Calculated properties

Calculations on Ta₃BC₃ (Imm2, #44) with BEEF-vdW yield a volume of 10.6 Å³ per atom. With SevenNet-l3i5 (machine-learned potential), we obtain for TiScCaBaO₆ (F-43m, #216) a volume of 13.4 Å³ per atom. With DFT (r2SCAN), we obtain for Ti₃C₂Si (P6₃/mmc, #194) a volume of 12.0 Å³ per atom. In the lab, it shows a volume of 11.96 Å³/atom (diffraction). Calculations on MoBaS₄ (I4₁/a, #88) with DFT (r2SCAN) yield a volume of 28.6 Å³ per atom. With r2SCAN+rVV10, we obtain for CaAt2 (P-3m1) (+1% biaxial strain in the (0001) plane) a volume of 43.8 Å³ per atom. With DFT (LDA), we obtain for CuZn₂Y₂ (C2/m, #12) a volume of 19.2 Å³ per atom. With DFT-PBEsol, we obtain for Ga₃BNAs₃ (Cm, #8) a volume of 17.5 Å³ per atom. With PET-OMAD-S+D3(BJ) (machine-learned potential), we obtain for C4H8N2OS (P21/c) (at 4 GPa) a volume of 7.4 Å³ per atom. Experiment gives C4H8N2OS (P21/c) at ambient pressure a volume of 10.29 Å³/atom (298 K, diffraction). With DFT (r2SCAN), we obtain for MgHf3N4 (Pm-3m) a volume of 11.3 Å³ per atom. With DFT (LDA), we obtain for MnAl (manganese aluminum) (Pm-3m, #221) (magnetic configuration: parallel) a volume of 11.9 Å³ per atom. With SevenNet-l3i5 (machine-learned potential), we obtain for Si2CN4 (Aea2) (+1% uniaxial strain along [010]) a volume of 13.5 Å³ per atom. Calculations on RbKSe₂O₈F₂ (P1, #1) (-3% biaxial strain parallel to (010)) with DFT (r2SCAN) yield a volume of 15.9 Å³ per atom.